First-principles data

Task: estimate the DFT (PBEsol) result for AlIn<sub>2</sub>YO<sub>6</sub> (space group R3).
Answer: VRH shear modulus G 72.60 GPa, VRH Young's modulus 189.6 GPa, C<sub>11</sub> 307.9 GPa, C<sub>12</sub> 155.0 GPa and C<sub>13</sub> 100.9 GPa

Q: What does PBE+D3(BJ) give for AgSbI<sub>4</sub> (space group P3m1)?
A: The a is 4.330 Å, the c lattice constant is 12.37 Å, the theoretical density is 6.093 g cm⁻³ and the average nearest-neighbor distance ⟨d<sub>NN</sub>⟩ is 3.048 Å.

Task: estimate the DFT (PBEsol) result for AgInO (space group Cmme).
Answer: mean density of states in a window of roughly ±0.4 eV centred on E<sub>F</sub> 0.129 states/eV per atom and highest zone-center phonon frequency of the computed cell 427.2 1/cm

Task: estimate the DFT-LDA result for WZ AlAs.
Answer: calculated min. direct gap 1.640 eV
Experiment gives AlAs (F-43m) a smallest direct gap of 3.13 eV.

Q: What does DFT (PBE) give for Ni<sub>9</sub>Y<sub>2</sub>Ho<sub>2</sub>Ge<sub>5</sub> (space group R-3m)?
A: The a is 5.244 Å and the c lattice constant is 34.63 Å.

Q: What does DFT-LDA give for epsilon-TiH2 (space group I4/mmm) (remark: doubtful: it includes the strain energy of another functional's geometry)?
A: The formation energy is -0.75 eV/atom.
Experimentally, it has a formation enthalpy of -144 kJ/mol (the most negative of five values that differ by 15%).

Q: What does DFT (PBEsol) give for Al<sub>3</sub>GaSc<sub>2</sub>N<sub>6</sub> (space group P-1)?
A: The calculated band gap E<sub>g</sub> is 1.33 eV.

Q: What does PBE+D3(BJ) give for AlAsO4 (space group P3121)?
A: The calculated band gap E<sub>g</sub> is 3.93 eV.

Task: estimate the LAK result for CuPt-ordered Ga<sub>2</sub>AsSb (space group R3m) (+3% uniaxial deformation along [0001]) (remark: doubtful).
Answer: mean density of states in a window of roughly ±0.2 eV centred on E<sub>F</sub> 0.007 states/eV per atom

Q: What does HSE06@PBE give for MoWO<sub>6</sub> (space group Pmm2) (under biaxial strain of +2% in the (010) plane, other dimensions fixed)?
A: The calculated min. direct gap is 2.316 eV.

Task: estimate the DFT (PBE) result for a nanosheet of ZrS<sub>2</sub>.
Answer: ionization energy 6.45 eV

Task: estimate the LDA (VWN) result for MnSn2 (space group I4/mcm) (-0.75% biaxial strain in the (100) plane).
Answer: net spin moment 0.62 μB/atom

Task: estimate the DFT-LDA result for a nanosheet of GeCrTe<sub>3</sub> (in-plane strain: +0.8%, biaxial).
Answer: CBM depth below vacuum 4.94 eV

Q: What does PET-OMat-S (machine-learned potential) give for Al<sub>2</sub>NiCo (space group Cmmm) (ε<sub>biax</sub> = +0.5% in the (001) plane)?
A: The V/N is 11.9 Å3/atom.

Task: estimate the PET-OMAD-S (machine-learned potential) result for In3SbPAs (space group P3m1).
Answer: V/N 29.2 Å3/atom

Task: estimate the r2SCAN meta-GGA result for HfTi7Si8 (space group Pm) (-1.6% uniaxial strain along [100]).
Answer: mean density of states in a window of roughly ±0.4 eV centred on E<sub>F</sub> 0.353 states/eV per atom, E(ε) − E(0) 3.397 meV/atom and uniaxial stress (+ tensile, − compressive) -4.576 GPa

Task: estimate the DFT (PBE) result for CuNb<sub>2</sub> (space group P4/mmm).
Answer: mean density of states in a window of roughly ±0.2 eV centred on E<sub>F</sub> 0.716 states/eV per atom and mean magnitude of the group velocity on the Fermi surface 4.370 10⁵ m/s

Task: estimate the DFT (PBE) result for PbCaFeTaO6 (space group F-43m) (at 6 GPa).
Answer: mean density of states in a window of roughly ±0.2 eV centred on E<sub>F</sub> 0.401 states/eV per atom and spin polarization around the Fermi energy -100 %

Q: What does r2SCAN meta-GGA give for Mg5S4Se (space group R3m)?
A: The m<sub>e</sub>* is 0.26 m₀.

Q: What does DFT (PBE) give for SnTi<sub>3</sub> (space group Pm-3m)?
A: The incompressibility is 111 GPa.

Task: estimate the MACE-MPA-0 (machine-learned potential) result for Al<sub>2</sub>MgO<sub>4</sub> spinel (space group Fd-3m).
Answer: V/N 9.7 Å3/atom
Measurements on it find a volume of 9.45 Å³/atom (diffraction).

Q: What does DFT (PBE) give for Mo<sub>2</sub>ZnCdO<sub>8</sub> (space group P2) (ε<sub>biax</sub> = -0.8% in the (100) plane) (remark: doubtful)?
A: The reciprocal of the direction-averaged inverse hole effective mass is 1.098 m₀.

Q: What does EAM (force field) give for Cu<sub>5</sub>Pt (space group P2/m)?
A: The V/N is 11.8 Å3/atom.

Q: What does r2SCAN meta-GGA give for RbOH (space group P2<sub>1</sub>/m)?
A: The calculated min. direct gap is 3.990 eV.

Q: What does r2SCAN meta-GGA give for Hf3TaTi2N6 (space group C2/m)?
A: The a is 9.872 Å, the lattice parameter b is 4.423 Å, the c lattice constant is 6.245 Å, the theoretical density is 11.51 g cm⁻³, the average nearest-neighbor distance ⟨d<sub>NN</sub>⟩ is 2.188 Å and the conventional unit-cell parameter β is 108.4 °.

Task: estimate the DFT (PBE) result for AlIn<sub>2</sub>SbAs<sub>2</sub> (space group I-4m2).
Answer: formation energy -0.23 eV/atom

Q: What does PET-OMat-S (machine-learned potential) give for Au<sub>5</sub>Sr (space group P6/mmm) (-0.75% uniaxial deformation along [0001]) (remark: without LO-TO splitting)?
A: The highest phonon wavenumber at q = 0 (without LO–TO splitting) is 158 1/cm.

Task: estimate the rVV10 result for ScVBr6 (space group P-31m) (+2% uniaxial strain along [1-100]).
Answer: mean transverse strain ε<sub>trans</sub> -0.332 %

Task: estimate the PET-OMat-S+D3(BJ) (machine-learned potential) result for Sb<sub>8</sub>Te<sub>3</sub>Se<sub>9</sub> (space group Pm) (-0.5% uniaxial deformation along [010]).
Answer: V/N 27.8 Å3/atom

Q: What does DFT (PBEsol) give for TaWSSe3 (space group P3m1)?
A: The mean density of states in a window of roughly ±0.2 eV centred on E<sub>F</sub> is 0.438 states/eV per atom.

Task: estimate the r2SCAN meta-GGA result for Sn<sub>2</sub>Ge<sub>3</sub>SSe<sub>4</sub> (space group Cm) (ε<sub>biax</sub> = -1% in the (001) plane).
Answer: maximum first-shell bond length around germanium 3.411 Å and lattice strain perpendicular to the (001) planes 0.856 %

Task: estimate the HSE06 hybrid DFT result for In2Ga3AlAs6 (space group Cm) (+1% biaxial strain in the (001) plane).
Answer: calculated min. direct gap 0.921 eV